Computed values

[r2SCAN meta-GGA] Cd2Hg3S2Te3 (space group Cm, monoclinic): mean atomic volume = 31 A^3/atom
[DFT (PBEsol)] Cr2Ga (space group I4/mcm) (remark: doubtful): index of refraction at 589 nm = 4.006, extinction coefficient at 589 nm = 4.019
[DFT (PBEsol)] Ca4Zr3O10 (space group I4/mmm, tetragonal), on the lattice of Sr4Zr3O10: median optical excitation energy = 7.014 eV
[PET-OMat-S (machine-learned potential)] InGaAl5P7 (space group R3m, rhombohedral), -1% biaxial strain in the (0001) plane: mean atomic volume = 21 A^3/atom
[DFT-LDA] Ga4NAs2P (space group R3m, rhombohedral): mean density of states in a window of roughly ±0.2 eV centred on EF = 0.066 states/eV per atom
[HSE06 hybrid DFT] potassium tetrachloroplumbate(II) (space group C2/m, monoclinic), +1.6% biaxial strain in the (001) plane: lattice parameter along the a axis = 14.74 Å, cell parameter along the b axis = 4.253 Å, c-axis length = 8.803 Å, density ρ = 3.070 g/cm³, avg. NN distance rNN = 2.992 Å, distance from chlorine to the closest atom in its first coordination shell = 2.836 Å
[DFT (PBEsol)] LaPtSbO6 (space group P-31c): energy relative to the ordered P312 structure = -0.176 meV/atom
[DFT (PBEsol)] ZrW2MoSi4 (space group C2/m, monoclinic): mean density of states in a window of roughly ±0.2 eV centred on EF = 0.578 states/eV per atom
[r2SCAN0] C10H12N2O8S2 (space group P-1): calculated minimum vertical band gap = 6.159 eV
[DFT (PBEsol)] CaPb2S3 (space group I4/mmm): mean atomic volume = 25 A^3/atom
[DFT (PBEsol)] Mn4Co3Ni (space group P4/mmm, tetragonal): lattice parameter along the a axis = 2.831 Å, c-axis length = 11.27 Å, density ρ = 8.372 g/cm³, avg. NN distance rNN = 2.444 Å
[PBEsol+DMFT] Ti5Ga (space group Cmmm): largest long-lived d-shell local moment in the paramagnetic state = 0.268 μ_B, largest instantaneous d-electron local moment = 1.677 μ_B, quasiparticle mass renormalisation = 1.246
[r2SCAN meta-GGA] Ta4WMo3 (space group Fmmm, orthorhombic): mean atomic volume = 17 A^3/atom
[optB88-vdW] KHBr2 (space group I4/mcm): lowest zone-center optical phonon frequency (negative if imaginary) = 30.91 cm-1
[DFT (PBEsol)] Cu4Ag2Al9 (space group P-1, triclinic): mean atomic volume = 15 A^3/atom
[DFT (PBEsol)] RbMg3CdP3 (space group Pmm2): Hill-averaged shear modulus GH = 16.21 GPa, modulus of elasticity (Hill average) = 41.49 GPa, Voigt-Reuss-Hill Poisson ratio ν_VRH = 0.280, longitudinal sound velocity vl (polycrystalline) = 4.102 km s⁻¹, S-wave velocity of the polycrystalline material = 2.268 km s⁻¹
[HSE12s] uranium(V,VI) oxide (space group Cmcm, orthorhombic): magnetic moment = 0.2 μB/atom
[GW (G₀W₀@r2SCAN)] Ga2TeSe (space group P-3m1, trigonal), at 2 GPa: calculated minimum vertical band gap = 1.246 eV [lab value: GaTe0.5Se0.5 (alloy, monoclinic, C2/m): band gap 1.8 eV (nanostructure, photoluminescence)]
[SevenNet-l3i5 (machine-learned potential)] Co2Cu7 (space group P-31m, trigonal): elastic constant C44 = 46.87 GPa, Voigt-Reuss-Hill Poisson ratio ν_VRH = 0.377, longitudinal sound velocity vl (polycrystalline) = 5.378 km s⁻¹, S-wave velocity of the polycrystalline material = 2.390 km s⁻¹, elastic Debye temperature θD = 355.7 K
[PET-OMAD-S (machine-learned potential)] In3GaAl6As6Sb4 (space group C2, monoclinic), +1% uniaxial strain along [100]: mean atomic volume = 27 A^3/atom
[N12-SX] Se2S (space group P1, triclinic): electron effective mass = 0.51 mₑ
[r2SCANh] cesium sodium scandium chloride (space group P4/mmm, tetragonal), P4/mmm order with 33% unlike pairs (remark: doubtful: it includes the strain energy of another functional's geometry): energy relative to the ordered Fm-3m structure = 98.67 meV/atom
[HSE06@PBE] calcium selenate (space group I41/a, tetragonal): calculated band-gap energy = 5.7 eV
[PET-OMat-S (machine-learned potential)] Ta3VC4 (space group Pm-3m), +1.6% uniaxial strain along [001]: E(ε) − E(0) = 4.607 meV/atom, uniaxial stress σ (positive in tension) = 8.375 GPa
[SevenNet-0 (machine-learned potential)] rhombohedral lanthanum iron oxide, -2% uniaxial strain along [11-20] (remark: doubtful): mean atomic volume = 12 A^3/atom [lab value: unstrained LaFeO3 (Pnma): volume 12.11 Å³/atom (diffraction)]
[LAK] ScPdSn (space group P-62m, hexagonal), +1% uniaxial strain along [0001]: calculated band-gap energy = 0.0 eV
[r2SCAN meta-GGA] φ-AgIn2 (space group I4/mcm), +1% uniaxial strain along [110]: density ρ = 8.319 g/cm³, avg. NN distance rNN = 2.930 Å, distance from indium to the closest atom in its first coordination shell = 2.951 Å, distance from In to its farthest first-shell neighbor = 3.705 Å
[BEEF-vdW] RuCo2Ir2ZnGa2 (space group P4mm, tetragonal): enthalpy of formation = -0.1 eV/atom
[vdW-DF2] B6PBi3Sb2 (space group P3m1, trigonal), +1.6% uniaxial strain along [1-100]: mean atomic volume = 20 A^3/atom
[PBE0] PbFCl-type BaFI: calculated minimum vertical band gap = 5.609 eV
[B1WC] HfSn2SSe5 (space group P3m1), -1.5% uniaxial strain along [1-100]: calculated band-gap energy = 1.3 eV
[DFT (PBEsol)] In7AlAs8 (space group Pmmm): mean atomic volume = 22 A^3/atom